DFT results

Task: estimate the PBE0@PBE result for alumina (11-20) (R-3, no. 148) (film thickness 4.8 Å).
Answer: IP 8.74 eV

Task: estimate the optB86b-vdW result for Cd_Au in SrAuSi3 (I4mm, no. 107) (+0.75% biaxial strain in the (001) plane (indexed on the ordered cell), 1 in 9).
Answer: DOS within ~0.4 eV of E_F 0.249 states/eV per atom

Task: estimate the DFT-PBEsol result for Pd3Ru (Imm2, no. 44).
Answer: ρ 12.27 g/cm3, ⟨d_NN⟩ 2.687 Å, unit-cell edge length a 2.708 Å, length of lattice vector b 8.871 Å, lattice constant c 4.736 Å and mean separation ⟨d⟩ between ruthenium and its 12 closest neighbors 2.713 Å

Q: What does DFT-PBEsol give for ordered Ga0.5Al0.5N (11-20) (R-3m, no. 166) (film thickness 5.8 Å)?
A: The ⟨d_NN⟩ is 1.931 Å, the z_max − z_min of the slab's atomic positions is 4.379 Å and the min. internuclear distance is 1.902 Å.

Task: estimate the PBE0@PBE result for ordered Mg0.5Cd0.5Se (110) (I-42d, no. 122) (film thickness 17.0 Å).
Answer: IP 7.01 eV

Task: estimate the DFT-HSE06 result for B4Sb3As (P-43m, no. 215) (remark: doubtful: it includes the strain energy of another functional's geometry).
Answer: mixing energy relative to BSb and BAs in the F-43m structure 50.15 meV per atom

Q: What does DFT-r2SCAN give for Sn_Ga (site 1 of 3) in GaBN2 (P3m1, no. 156) (sublattice concentration 1/12)?
A: The substitution energy is 4.90 eV.

Task: estimate the DFT-PBEsol result for ZrSi2GeO8 (P2/m, no. 10).
Answer: bulk modulus K 254 GPa

Measurements on the (110) surface of AlSb (F-43m) find an ionisation energy of 5.22 eV ((110) face).
Task: estimate the RPBE result for cubic aluminum antimonide (110) (film thickness 17.5 Å).
Answer: IP 4.88 eV

Task: estimate the revPBE result for the (10-10) surface of CoZn (P6/mmm) (15.5 Å film).
Answer: electron work function 4.14 eV

Task: estimate the MACE-MPA-0 (machine-learned potential) result for lead iodide (001) (P42/mnm, no. 136) (film thickness 9.5 Å).
Answer: E_surf 0.11 J/m2

Q: What does DFT-PBEsol give for rocksalt indium arsenide (001) (Fm-3m, no. 225) (film thickness 11.3 Å)?
A: The DOS within ~0.2 eV of E_F is 0.497 states/eV per atom.

Task: estimate the DFT-PBEsol result for In_Sn in SnSi2Ge3 (P3m1, no. 156) (sublattice concentration 1/4).
Answer: unit-cell edge length a 4.017 Å, lattice constant c 10.06 Å, average distance from the dopant site to its 4 nearest neighbors 2.568 Å and change in average atomic volume -0.522 %

Q: What does rigid-ion Morse (force field) give for ordered Mg0.25Zn0.75O (010) (Amm2, no. 38) (film thickness 11.7 Å)?
A: The E_surf is 2.84 J/m2.

Q: What does DFT-PBE give for Sn2SiGeO8 (Immm)?
A: The harmonic mean of the directional hole effective masses is 1.381 mₑ.

When Sr2GaSbO6 (I4/m) is measured, the band gap is 3.52 eV (powder, 295 K, diffuse reflectance).
Task: estimate the DFT-r2SCAN result for Sr2GaSbO6 (I4/m, no. 87).
Answer: calculated maximum gap around the Fermi energy 2.248 eV and calculated occupied-unoccupied gap 2.248 eV